{"compound": "trigonal BiF₃", "method": "r2SCAN", "V/N [Å³/atom]": 12.8, "experiment": "BiF3 (Fm-3m): volume 12.09 Å³/atom (295 K, diffraction)"}
{"compound": "WRuO4", "space_group": "Cmmm", "method": "PBEsol", "V/N [Å³/atom]": 10.7}
{"compound": "HfZr₂", "space_group": "No. 63", "method": "r2SCAN", "V/N [Å³/atom]": 23.1}
{"compound": "α-Gd₂S₃", "method": "PET-OMat-S (machine-learned potential)", "V/N [Å³/atom]": 22.3, "experiment": "volume 22.06 Å³/atom (293 K, diffraction)"}
{"compound": "MgSc₆Sn", "space_group": "No. 187", "method": "SCAN+rVV10", "V/N [Å³/atom]": 23.2}
{"compound": "tetragonal PbTiO3", "space_group": "P4mm", "method": "MACE-MPA-0+D3(BJ) (machine-learned potential)", "V/N [Å³/atom]": 13.0, "experiment": "volume 12.66 Å³/atom (90 K, diffraction)"}
{"compound": "ordered Al₀.₇₅In₀.₂₅As₀.₂₅Sb₀.₇₅", "space_group": "No. 8", "method": "PBEsol", "V/N [Å³/atom]": 28.8}
{"compound": "MgBi₂O₄", "space_group": "No. 12", "method": "HSE06", "V/N [Å³/atom]": 15.1}
{"compound": "Y₃PTe₂", "space_group": "No. 164", "method": "r2SCAN", "V/N [Å³/atom]": 27.1}
{"compound": "MnFeAl", "space_group": "No. 129", "method": "PBEsol", "V/N [Å³/atom]": 11.4}
{"compound": "Ca₂AlSi", "space_group": "No. 38", "method": "PBEsol", "V/N [Å³/atom]": 25.2}
{"compound": "BiSbSSeTe", "space_group": "C2/m", "method": "r2SCAN+D3(BJ)", "V/N [Å³/atom]": 29.0}
{"compound": "Na2ZrSe3", "space_group": "C2/m", "method": "MACE-MPA-0+D3(BJ) (machine-learned potential)", "V/N [Å³/atom]": 23.3, "experiment": "volume 23.81 Å³/atom (diffraction)"}
{"compound": "Mn₆WCr", "space_group": "No. 38", "method": "r2SCAN", "remark": "doubtful", "V/N [Å³/atom]": 13.1}
{"compound": "ordered Cd₀.₂Hg₀.₂Zn₀.₆Te", "space_group": "No. 8", "method": "PET-OMAD-S (machine-learned potential)", "V/N [Å³/atom]": 30.4}
{"compound": "PdNb₂Te₆", "space_group": "No. 12", "method": "optB88-vdW", "V/N [Å³/atom]": 28.9}